Calculated properties

[PET-OMat-S (machine-learned potential)] cubic perovskite SrNbO₃: volume per atom = 14 Å3/atom; vs experimental value: SrNbO3 (Pnma): volume 13.07 Å³/atom (diffraction)
[GGA-PBE] HgZnSe2 [R3m]: volume per atom = 27 Å3/atom
[GGA-PBEsol] Ba2RuTaO6 [Fm-3m], +3% uniaxial strain along [001]: volume per atom = 13 Å3/atom
[GGA-PBEsol] tetragonal Nb₂Zr₂CN [P4mm]: volume per atom = 15 Å3/atom
[GGA-PBEsol] beta-pyrochlore RbOs₂O₆, [001] axis strained uniaxially by +3%: volume per atom = 15 Å3/atom; vs experimental value: unstrained RbOs2O6 (Fd-3m): volume 14.34 Å³/atom (2 K, diffraction)
[SevenNet-l3i5+D3(BJ) (machine-learned potential)] tetragonal NaLaTi₂O₆ [I-42m], (100) biaxial strain, ε = -1.2%: volume per atom = 11 Å3/atom
[PET-MAD-S 1.6 (machine-learned potential)] monoclinic HfZr₃C₂N₂ [Cm]: volume per atom = 12 Å3/atom
[RPBE] rhombohedral Zr₇Co₆ [R-3m]: volume per atom = 17 Å3/atom
[r²SCAN] orthorhombic ordered W₀.₅Mo₀.₅ [Cmme], at 12 GPa: volume per atom = 15 Å3/atom
[PET-OMAD-S (machine-learned potential)] Bi2Al4O9 [Pbam], +1% uniaxial strain along [010]: volume per atom = 12 Å3/atom; vs experimental value: unstrained Bi2Al4O9 (Pbam): volume 11.87 Å³/atom (diffraction)
[revTPSS] cubic PbHfO₃, Pm-3m starting model: volume per atom = 14 Å3/atom; vs experimental value: PbHfO3 (Pbam): volume 14.12 Å³/atom (diffraction)
[PET-OMat-S (machine-learned potential)] orthorhombic SiO₂ [Ima2]: volume per atom = 18 Å3/atom; vs experimental value: SiO2 (P3121): volume 12.58 Å³/atom (diffraction)
[rigid-ion Morse (force field)] tetragonal ZrO₂ [P4₂/nmc], [001] axis strained uniaxially by +2% (remark: doubtful): volume per atom = 11 Å3/atom; vs experimental value: unstrained ZrO2 (P42/nmc): volume 11.13 Å³/atom (diffraction)
[PET-OMat-S (machine-learned potential)] GdB6 [Pm-3m]: volume per atom = 10 Å3/atom; vs experimental value: volume 9.93 Å³/atom (diffraction)
[GGA-PBEsol] cubic NaAsF₆ [Fm-3m]: volume per atom = 17 Å3/atom
[PET-OMAD-S (machine-learned potential)] Ni8GeSi3 [Pm], -2.4% uniaxial strain along [001]: volume per atom = 11 Å3/atom
[PET-OMat-S (machine-learned potential)] orthorhombic HfVO₄ [Cmmm], at 8 GPa: volume per atom = 11 Å3/atom
[DFT-LDA] Al [Fm-3m]: volume per atom = 16 Å3/atom; vs experimental value: volume 16.60 Å³/atom (diffraction)
[GGA-PBEsol] CoNiCuAl3 [P3m1]: volume per atom = 12 Å3/atom
[MACE-MPA-0 (machine-learned potential)] trigonal NbTi₂Mo₃N₆ [P3m1]: volume per atom = 10 Å3/atom
[SevenNet-0 (machine-learned potential)] beta-SbO₂: volume per atom = 14 Å3/atom; vs experimental value: volume 12.66 Å³/atom (diffraction)
[GGA-PBEsol] monoclinic Mg₄HfZrO₈ [C2/m]: volume per atom = 12 Å3/atom
[GGA-PBEsol] tetragonal Nb₃ZrO₈ [I-42m], (110) biaxial strain, ε = -1.5%: volume per atom = 10 Å3/atom
[GGA-PBE] Bi2RuFeO6 [R3], -1.5% biaxial strain in the (0001) plane: volume per atom = 13 Å3/atom